Calculated properties

SCAN predicts that ordered Nb0.8Ta0.2N in R-3m (remark: doubtful: it includes the strain energy of another functional's geometry) has an E_form of -1.08 eV atom⁻¹.

LDA gives CsHg4As3 in P4/mmm (remark: doubtful: it includes the strain energy of another functional's geometry) an E_form of -0.03 eV atom⁻¹.

r²SCAN predicts that Ni4ZrSrP4 in C2/m (at 6 gigapascals) has a DOS within ~0.2 eV of EF of 0.298 states/eV per atom.

PBEsol gives HfTi2VO8 in Pm an E_form of -2.99 eV atom⁻¹.

r²SCAN predicts that KYSn2O6 in Amm2 (at 2.5 GPa) has a maximum first-shell Y–neighbour separation r_max of 2.425 Å and a relative volume variation of -1.634 %.

PBEsol gives MoTi2N3 in P-3m1 (at 20 gigapascals) a relative volume variation of -5.363 %.

As measured, LiNbO3 (R3c) has a formation enthalpy of -1338 kJ/mol. LDA gives LiNbO3 in R-3c (remark: doubtful: it includes the strain energy of another functional's geometry) an E_form of -2.53 eV atom⁻¹.

EAM (force field) predicts that MoPb2 in P6422 has a mean atomic volume of 25.5 Å3/atom.

PET-OMat-S (machine-learned potential) predicts that HfSi2C3 in P3m1 has a mean atomic volume of 12.4 Å3/atom.

PBE gives Re2FeCu in Pmm2 (-3.6% uniaxial strain along [001]) a lattice parameter a of 2.730 Å, a length of lattice vector b of 4.291 Å, a lattice parameter c of 4.514 Å, a mass density of 15.44 g/cm³, a mean distance to the closest neighbouring atom of 2.623 Å and a smallest first-neighbour distance of copper of 2.620 Å.

MACE-MPA-0 (machine-learned potential) gives scandium niobate (ScNbO4) in P-4m2 a mean atomic volume of 10.9 Å3/atom.

r²SCAN predicts that Sn4NiCo in P4/nmm (remark: doubtful: it includes the strain energy of another functional's geometry) has an E_form of -0.06 eV atom⁻¹.

r²SCAN predicts that TaWO5 in Amm2 (remark: doubtful: it includes the strain energy of another functional's geometry) has an E_form of -2.60 eV atom⁻¹.

PBEsol predicts that vacancy-ordered double perovskite rubidium hexachlorostannate (+3% uniaxial deformation along [110]) (remark: doubtful) has a hole eff. mass (directional harmonic avg.) of 1.476 m_e.

r²SCAN predicts that MoHfSi2C4 in P3m1 (-3% equibiaxial strain in (0001)) has a mean atomic volume of 11.8 Å3/atom.

Experiment gives GeSb4Te7 (amorphous) an optical gap of 0.5 eV (film, optical transmission). LDA gives hexagonal GeSb4Te7 in P-3m1 (-1% biaxial strain in the (0001) plane) (remark: doubtful: the gap is so narrow that the bands may be crossed or inverted) a calculated energy gap of 0.11 eV.

PBE0 gives ZrSiC2 in R3m (+4.5% biaxial strain in the (0001) plane) a calculated energy gap of 2.71 eV.

SevenNet-0 (machine-learned potential) gives SnIn6Au2 in P-3m1 a mean atomic volume of 27.1 Å3/atom.

MACE-MPA-0 (machine-learned potential) gives AuMn2NiO4 in Pmmm a lowest optical phonon frequency at Γ (imaginary shown as negative) of -97.40 cm⁻¹.

In experiments on TiAg (P4/nmm), the formation enthalpy is -3.199 kJ/mol (powder, direct synthesis calorimetry). PBEsol predicts that B11 TiAg in P4/nmm has an E_form of -0.08 eV atom⁻¹.

PBE predicts that TiSe2O6 in P21/c (-1.5% equibiaxial strain in (100)) has a calculated direct band gap of 2.578 eV.

PBEsol predicts that AlGa2InSb4 in Pm has a Hill shear modulus of 27.39 GPa, an E_Hill of 69.46 GPa, an isotropic Poisson ratio (VRH) of 0.268, a Vickers hardness predicted by an empirical model of 4.136 GPa and an aggregate compressional wave velocity VP of 4.043 km s⁻¹.

LDA gives ordered Ge0.875Si0.125 in Pmm2 (+1.5% equibiaxial strain in (100)) a mean atomic volume of 22.0 Å3/atom.

r2SCAN+D3(BJ) predicts that Al4TeSeS2 in P3m1 has a hole eff. mass (directional harmonic avg.) of 0.313 m_e.

MACE-MPA-0 (machine-learned potential) predicts that MnFe5 in P-3m1 has a lowest optical phonon frequency at Γ (imaginary shown as negative) of 59.28 cm⁻¹.

PET-MAD-S 1.6 (machine-learned potential) predicts that Sc2InAlN4 in Pmmm has an E_form of -1.37 eV atom⁻¹.

PBE gives wurtzite GaN in P63mc (-2% uniaxial strain along [0001]) an E_strained − E_unstrained of 4.907 meV atom⁻¹ and a uniaxial stress (tension positive) of -6.641 GPa.

PBEsol gives Gd2SiWO8 in I-4 (at 8 gigapascals) a lattice parameter a of 5.013 Å, a lattice parameter c of 10.81 Å, a mass density of 7.998 g/cm³, a mean distance to the closest neighbouring atom of 1.821 Å, a smallest first-neighbour distance of gadolinium of 2.267 Å and a maximum first-shell Gd–neighbour separation r_max of 2.413 Å.

SCAN gives ReWMo2O12 in I4mm (+2.4% uniaxial strain along [001], other dimensions held) (remark: doubtful) a DOS within ~0.4 eV of EF of 0.141 states/eV per atom.

PBEsol gives GaScY2N4 in R-3m (under uniaxial strain of -4.5% in the [1-100] direction, other dimensions fixed) a hole eff. mass (directional harmonic avg.) of 0.610 m_e, an E_strained − E_unstrained of 28.50 meV atom⁻¹ and a uniaxial stress (tension positive) of -17.06 GPa.

GFN1-xTB (tight binding) predicts that Ga2InAs3 in Imm2 (+1% equibiaxial strain in (010)) has a mean atomic volume of 24.7 Å3/atom.

r²SCAN gives Ga2MgAs2 in R-3m a DOS within ~0.2 eV of EF of 0.066 states/eV per atom.